First-principles data

GeN2OSi (P2_1), (001)-oriented surface, 9.7 Å thick film by RPBE -> theoretical smallest direct gap 2.832 eV
SSe2TeZn4 (P3m1), (11-20)-oriented surface, 8.2 Å thick film by PBE -> theoretical smallest direct gap 1.881 eV
AsCd (Pbca), (001)-oriented surface, 12.2 Å thick film by HSE06@PBE -> theoretical smallest direct gap 0.978 eV
AsGa2Sb (P3m1), (11-20)-oriented surface, 8.4 Å thick film by HSE06+D4 -> theoretical smallest direct gap 1.815 eV; vs measured: bulk GaAs0.5Sb0.5 (alloy, F-43m): band gap = 0.81 eV
In2AlP2Sb (Imm2), (100) surface, 6.3 Å film by HSE06@PBE -> theoretical smallest direct gap 1.153 eV
GeO4Sn (Cmmm), (010)-oriented surface, 10.0 Å thick film by HSE06 -> theoretical smallest direct gap 2.290 eV
β-MoSi2 (P6222) by HSE06 -> theoretical smallest direct gap 1.104 eV
beta-InSe (P63/mmc) by HSE06@PBE -> theoretical smallest direct gap 0.980 eV; vs measured: band gap = 1.34 eV (as the energy of the lowest free exciton, at 17 K, by optical absorption, on a single crystal)
galena (PbS), (001)-oriented surface, 17.5 Å thick film by HSE06@PBE -> theoretical smallest direct gap 1.233 eV; vs measured: bulk PbS (rocksalt, Fm-3m): smallest direct gap = 0.41 eV (300 K, direct)
MgN2Sn (R3m), (11-20)-oriented surface, 3.4 Å thick film by HSE06 -> theoretical smallest direct gap 2.398 eV; vs measured: bulk MgN2Sn (alloy, Fm-3m): band gap = 2.3 eV
alpha-GeS, two-dimensional (2D) nanosheet, thickness of 3 layers by HSE06 -> theoretical smallest direct gap 2.186 eV; vs measured: bulk GeS (Pnma): smallest direct gap = 1.59 eV (single crystal, 295 K, photoreflectance)
INa (Fm-3m), (110)-oriented surface, 6.8 Å thick film by PBE+D3(BJ) -> theoretical smallest direct gap 2.966 eV; vs measured: bulk INa (Fm-3m): band gap = 5.9 eV (300 K, Tl-activated scintillator)
monoclinic HfO2 (P2_1/c), (010)-oriented surface, 7.8 Å thick film by HSE06@PBE -> theoretical smallest direct gap 3.360 eV; vs measured: bulk HfO2 (monoclinic, P21/c): smallest direct gap = 5.61 eV (powder, 300 K, diffuse reflectance)
cubic BaF2 (Fm-3m), (111)-oriented surface, 10.8 Å thick film by HSE06@PBE -> theoretical smallest direct gap 8.045 eV; vs measured: bulk BaF2 (Fm-3m): smallest direct gap = 11.0 eV (far-UV reflectance)
AsSbSe2Te (R3m), two-dimensional (2D) nanosheet, thickness of 3 layers by HSE06@PBE -> theoretical smallest direct gap 0.611 eV
Na6PbO5 (I4mm) by HSE06 -> theoretical smallest direct gap 2.499 eV
Al2B3N5 (C2), (100) surface, 6.3 Å film by PBEsol -> theoretical smallest direct gap 3.301 eV
rock-salt PbSe, (110)-oriented surface, 8.7 Å thick film by HSE06@PBE -> theoretical smallest direct gap 1.566 eV; vs measured: bulk PbSe (rocksalt, Fm-3m): smallest direct gap = 0.29 eV (300 K)
AsGeSe (Pnna), two-dimensional (2D) nanosheet, 1-layer by HSE06 -> theoretical smallest direct gap 2.801 eV
zinc-blende CdS, (110)-oriented surface, 8.2 Å thick film by HSE06 -> theoretical smallest direct gap 2.749 eV; vs measured: bulk CdS (sphalerite, F-43m): band gap = 2.4 eV
Al2PSb (P3m1), (11-20)-oriented surface, 6.1 Å thick film by HSE06@PBE -> theoretical smallest direct gap 1.433 eV
AsGa3P2 (Imm2), (010)-oriented surface, 5.8 Å thick film by PBE+SOC -> theoretical smallest direct gap 0.909 eV
CuP2 (P2_1/c), (001)-oriented surface, 7.0 Å thick film by PBE+D3(BJ) (remark: doubtful: the gap is so narrow that the bands may be crossed or inverted) -> theoretical smallest direct gap 0.186 eV
CdI2-type GeI2 (P-3m1) by PBE0@PBE -> theoretical smallest direct gap 3.290 eV; vs measured: band gap = 2.59 eV (optical measurement)
chalcopyrite CuInS2 (I-42d), (110) surface, 9.9 Å film by PBE -> theoretical smallest direct gap 0.579 eV; vs measured: bulk CuInS2 (chalcopyrite, I-42d): band gap = 1.5 eV
NaO2Sb (C2/c) by vdW-DF-cx -> theoretical smallest direct gap 1.402 eV
baddeleyite-type NOTa, (001)-oriented surface, 5.1 Å thick film by HSE06@PBE -> theoretical smallest direct gap 3.107 eV; vs measured: bulk NOTa (P21/c): smallest direct gap = 2.67 eV (powder, optical)
BeZn2S2Se (Imm2), (010) surface, 16.7 Å film by PBE0@PBE -> theoretical smallest direct gap 4.423 eV
GaAlPAs (P3m1), (11-20) surface, 9.8 Å film by HSE06@PBE -> theoretical smallest direct gap 2.153 eV
zinc-blende AlP (F-43m), (110) surface, 9.7 Å film by PBE -> theoretical smallest direct gap 1.324 eV; vs measured: bulk AlP (zincblende, F-43m): smallest direct gap = 3.63 eV (at zone centre, extrapolated to 0 K)
In6SSe5 (Cm) by HSE06@PBE -> theoretical smallest direct gap 0.971 eV
rock-salt SeSr by PBE0@PBE -> theoretical smallest direct gap 4.510 eV; vs measured: smallest direct gap = 4.47 eV (NaCl type, single crystal, 2 K, direct gap at X point)